Computed values

* 1T-PtSe2 in P-3m1: r2SCAN+rVV10 (remark: doubtful: it relaxed to a cell whose proportions differ from the given one's by over 8%) V/N 21 Å3/atom [measured: volume = 20.18 Å³/atom (diffraction)]
* TeMoO6 in Pmm2: r2SCAN meta-GGA (remark: doubtful) average DOS within approximately ±0.2 eV of the Fermi level 0.061 states/eV per atom
* LaIn2N3 in P-3m1: r2SCAN+rVV10+SOC bulk elastic modulus 159 GPa
* CaGa4O7 in C2/c, -2% biaxial strain in the (001) plane: GFN1-xTB (tight binding) strain-induced change in total energy 5.132 meV atom⁻¹, average in-plane normal stress (+ tensile, − compressive) -3.175 GPa
* ordered In0.5Ga0.5As0.25Sb0.75 in Pmm2: DFT (PBEsol) V/N 30 Å3/atom
* bismuth lanthanum oxide (BiLaO3) in R3c: DFT (PBE) V/N 18 Å3/atom
* SbPbS2 in P63/mmc: DFT (PBE) (remark: doubtful: it includes the strain energy of another functional's geometry) E_f -0.1 eV/atom
* Al2B2N3P in Cm: DFT (PBEsol) E_f -0.6 eV/atom
* FeGeSi in Ima2, spins alternating (100) planes: DFT (PBE) theoretical band-gap energy 0.0 eV
* GaAl2As3 in Imm2: PET-MAD-S 1.6 (machine-learned potential) lowest zone-centre optic mode frequency (negative when imaginary) 88.50 cm⁻¹
* hafnium cobalt platinum silicide (HfCoPtSi2) in I-4m2: DFT (PBE) theoretical band-gap energy 0.0 eV
* quartz (SiO2) in P3121: DFT-LDA theoretical minimum vertical band gap 5.894 eV [measured: SiO2 (P42/mnm): optical gap = 8.75 eV (single crystal, 290 K, optical absorption threshold)]
* ordered Sn0.5Si0.5O2 in Cmmm: PBE0 theoretical minimum vertical band gap 4.726 eV
* Y3Si6N11 in P4bm: DFT (PBE) direction-averaged hole mass mh (harmonic mean) 1.594 mₑ
* Ni2PBr in R3m, on the lattice of Cu2PBr: DFT (PBE) theoretical band-gap energy 0.0 eV
* Ta3Nb3Sn2 in Pmm2: DFT (PBE) (remark: doubtful: it includes the strain energy of another functional's geometry) E_f -0.1 eV/atom
* rock-salt MnO: DFT (PBEsol) (remark: not the ground state) cell parameter a 4.342 Å, calculated density 5.756 g cm⁻³, avg. NN distance rNN 2.171 Å [measured: a = 4.43 Å (NaCl type, 298 K, neutron diffraction), density = 5440 kg/m³, or 5.44 g/cm³ (293 K)]
* Sb2O5 in P21/c, +1.6% biaxial strain in the (100) plane, other dimensions held: r2SCAN meta-GGA avg. NN distance rNN 1.954 Å, shortest bond length from O to its first coordination sphere 1.890 Å, longest O–neighbour distance in the first coordination sphere 2.164 Å
* Cr-Fe-Ga compound CrFeGa2 in P4/mmm, +1.6% uniaxial strain along [110]: DFT (PBE) average DOS within approximately ±0.4 eV of the Fermi level 0.732 states/eV per atom, largest local magnetic moment (spin contribution) 2.752 μ_B, strain-induced change in total energy 1.715 meV atom⁻¹, longitudinal stress in uniaxial tension (+) or compression (−) 2.809 GPa
* ordered Zr0.2Ti0.8N in I4/m, -1.2% uniaxial strain along [100]: GFN1-xTB (tight binding) strain-induced change in total energy 1.197 meV atom⁻¹, longitudinal stress in uniaxial tension (+) or compression (−) -3.779 GPa
* strontium indium nickel oxide (Sr3InNiO6) in R-3c: r2SCAN meta-GGA largest local magnetic moment (spin contribution) 1.020 μ_B
* BiIn2SbTe6, sheet, -2% uniaxial strain along a shortest lattice vector: HSEsol (remark: doubtful: the step to a band edge, which was taken from another method's bands, may not hold here) VBM depth below vacuum 5.5 eV
* ordered Ga0.25In0.75N in P3m1, +1.8% shear strain between [11-20] and [0001]: DFT (PBEsol) strain-induced change in total energy 0.745 meV atom⁻¹, shear component of the stress tensor 0.925 GPa
* ordered PbHf0.5Ti0.5O3 in P4/mmm: DFT (PBE) (remark: doubtful) electron effective mass m* 0.79 mₑ
* InGaPAs in R3m, +1% biaxial strain in the (0001) plane: DFT (PBE) V/N 26 Å3/atom
* wurtzite GaP: DFT-LDA bulk elastic modulus 90 GPa [measured: GaP (F-43m): bulk modulus = 89.3 GPa]
* zinc-blende InP in F-43m: HSE06@PBE theoretical minimum vertical band gap 1.077 eV [measured: band gap = 1.35 eV (cubic (-43m))]
* body-centered cubic Ti: DFT (PBEsol) (remark: doubtful: the cell is unstable against strain in DFT) elastic stiffness coefficient c11 101.8 GPa, elastic stiffness coefficient c12 121.4 GPa, elastic stiffness coefficient c44 40.53 GPa
* γ-AlTi in P4/mmm, -2% uniaxial strain along [100]: DFT (PBE) theoretical band-gap energy 0.0 eV [measured: unstrained AlTi (phase not stated): band gap = 0 eV (metallic, no gap)]
* GaBaGeH in P3m1, +4.5% biaxial strain in the (11-20) plane, other dimensions held: PET-OMat-S (machine-learned potential) lowest zone-centre optic mode frequency (negative when imaginary) 78.93 cm⁻¹
* molybdenum iron boride (MoFe2B4) in Immm, -1.5% uniaxial strain along [010], other dimensions held: DFT-LDA average DOS within approximately ±0.2 eV of the Fermi level 0.599 states/eV per atom, spin polarization ratio near the Fermi energy -57.61 %, largest local magnetic moment (spin contribution) 0.652 μ_B
* niobium tungsten molybdenum selenide (NbW2MoSe8) in Pmm2: GFN1-xTB (tight binding) V/N 19 Å3/atom